Calculated properties

## cubic iron germanide Fe3Ge in Fm-3m, ferromagnetic
r²SCAN results
density of states within about 0.2 eV of the Fermi level: 0.787 states/eV per atom
mean Fermi velocity: 3.614 10⁵ m/s
spin polarisation near the Fermi level: -52.00 %
largest spin moment on one atom: 2.659 μB
observed: Fe3Ge (Pm-3m): ordered moment = 2.2 μB (for Fe, by magnetisation measurements)

## RuCoCuAl in P4mm
LDA results
remark: doubtful: it includes the strain energy of another functional's geometry
energy of formation: -0.07 eV per atom

## cubic iridium bismuth selenide IrBiSe in P2_13, under uniaxial strain of +1.6% in the [111] direction
SevenNet-l3i5 (machine-learned potential) results
energy relative to the unstrained cell: 1.716 meV/atom
uniaxial stress, positive in tension: 1.597 GPa

## double perovskite Ca2LaNbO6, under uniaxial strain of +1% in the [001] direction
revTPSS results
computed band gap: 3.37 eV

## triclinic lead cadmium tin selenide Pb2Cd2SnSe5 in P-1
HSE06 results
computed band gap: 0.70 eV

## cubic platinum germanide Pt7Ge in Fm-3m
PET-OMat-S (machine-learned potential) results
lowest optical phonon at the zone centre (negative if imaginary): -28.55 cm⁻¹

## orthorhombic Sr-Ir-Ni compound SrIrNi in Imma, under uniaxial strain of +0.8% in the [100] direction
r²SCAN results
volume: 17.8 Å³ per atom

## hexagonal Ti-Ta-Cu compound Ti2TaCu6 in P6/mmm, 6 GPa
vdW-DF-cx results
computed band gap: 0.00 eV

## orthorhombic Ta-Mo-Co compound Ta2Mo5Co in Pmmm, with the lattice vectors of W2Mo5Co
r²SCAN results
mean distance to the nearest neighbour: 2.663 Å
mean distance from the Ta site to its 14 nearest neighbours: 2.883 Å

## orthorhombic calcium cerium palladium arsenide CaCePd2As2 in Pmma, under uniaxial strain of -0.8% in the [001] direction
r²SCAN results
net moment: 0.11 μB per atom

## monoclinic aluminum fluoride Al2F3 in C2/m
PET-MAD-S 1.6 (machine-learned potential) results
energy of formation: -2.68 eV per atom

## rhombohedral Ba-Sr-Zn compound BaSrZn2 in R3m
GGA-PBEsol results
volume: 35.0 Å³ per atom

## trigonal Si3C2Sn in P3m1, biaxially strained by +1.5% in the (0001) plane
MACE-MPA-0 (machine-learned potential) results
volume: 16.0 Å³ per atom

## FeCoPtAu5 in Pmm2
optB88-vdW results
net moment: 0.63 μB per atom

## ZrV2C in Cmcm, -2.4% biaxial strain in the (010) plane
PBEsol+DMFT results
largest lasting moment of a d shell in the paramagnet: 0.182 μB
largest instantaneous moment of a d shell: 1.818 μB
mass enhancement of the quasiparticles: 1.207

## orthorhombic yttrium platinum aluminum germanide YPtAlGe in Cmcm, biaxially strained by -4.5% in the (001) plane
GGA-PBEsol results
computed band gap: 0.00 eV

## Ge3Si3C2 in Pmm2, -3.6% uniaxial strain along [001], other dimensions held
r²SCAN results
mean distance to the nearest neighbour: 2.111 Å
shortest distance from Si to its first shell of neighbours: 2.000 Å
longest distance from Si to its first shell of neighbours: 2.289 Å

## orthorhombic BaSrMgS2I2 in Cmmm
PET-OMat-S (machine-learned potential) results
shear modulus (Hill average): 14.82 GPa
Young's modulus (Hill average): 38.38 GPa
highest zone-centre vibration of the computed cell: 351.6 cm⁻¹
energy relative to the I4mm order: 0.196 meV/atom
Poisson's ratio (Hill average): 0.295
longitudinal speed of sound in a polycrystal: 3.448 km/s

## tetragonal Hf-Ti-Ag compound HfTiAg in P4/mmm
LAK results
remark: doubtful: it includes the strain energy of another functional's geometry
energy of formation: 0.06 eV per atom

## V4Fe5Al in P4/mmm
r²SCAN results
remark: doubtful: the cells may be in different spin or electronic states, so their differences needn't come from the stated change
net moment: 0.28 μB per atom

## Rb2SnH5F in I4mm, +0.75% uniaxial strain along [100]
GGA-PBEsol results
computed band gap: 1.75 eV

## SnPb3 in Pmmn
HSE06 results
remark: doubtful: it includes the strain energy of another functional's geometry
energy of formation: 0.19 eV per atom

## K8AgAuBr6 in Immm
PET-OMAD-S (machine-learned potential) results
remark: without LO-TO splitting
top optical phonon: 138 cm⁻¹

## tetragonal Cr-Ru-Fe compound CrRuFe2 in P4/mmm, under uniaxial strain of +1.6% in the [110] direction
GGA-PBEsol results
remark: doubtful
density of states within about 0.2 eV of the Fermi level: 1.156 states/eV per atom
mean Fermi velocity: 3.369 10⁵ m/s
spin polarisation near the Fermi level: -30.94 %
largest spin moment on one atom: 1.330 μB
energy relative to the unstrained cell: 3.401 meV/atom
uniaxial stress, positive in tension: 6.016 GPa

## trigonal indium gallium tungsten oxide InGaWO6 in P-31c
PET-MAD-S 1.6 (machine-learned potential) results
shear modulus (Hill average): 72.94 GPa
Young's modulus (Hill average): 192.4 GPa
elastic constant C11: 329.0 GPa
elastic constant C12: 157.9 GPa
elastic constant C13: 118.0 GPa
elastic constant C33: 207.3 GPa

## cubic CdO (cadmium oxide) in Fm-3m, with the lattice vectors of CaO
PET-OMat-S (machine-learned potential) results
shear modulus (Hill average): 37.99 GPa
Young's modulus (Hill average): 101.9 GPa
elastic constant C11: 144.8 GPa
elastic constant C12: 88.40 GPa
elastic constant C44: 46.38 GPa
Poisson's ratio (Hill average): 0.342

## α-nitrogen in Pa-3, under +1.5% shear between [001] and [110]
HSE06+D3(BJ) results
mean electron mass: 1.55 electron masses

## orthorhombic titanium cobalt palladium silicide Ti3Co2PdSi3 in Amm2
MS0 results
density of states within about 0.2 eV of the Fermi level: 0.653 states/eV per atom

## rhombohedral zirconium niobium tungsten carbide ZrNb2WC4 in R3m
PET-OMAD-S (machine-learned potential) results
shear modulus (Hill average): 146.4 GPa
Young's modulus (Hill average): 373.4 GPa
elastic constant C11: 461.3 GPa
elastic constant C12: 165.0 GPa
elastic constant C13: 204.2 GPa
elastic constant C33: 422.4 GPa

## rhombohedral indium tungsten oxide In6WO12 in R-3, biaxially strained by +2.4% in the (10-10) plane
GGA-PBEsol results
energy relative to the unstrained cell: 9.533 meV/atom
mean in-plane stress, positive in tension: 5.058 GPa

## 2H delafossite YCuO2
r²SCAN results
median energy of the optical transitions: 6.786 eV

## tetragonal Ag-Ni compound Ag8Ni in I4/mmm
GGA-PBEsol results
volume: 15.9 Å³ per atom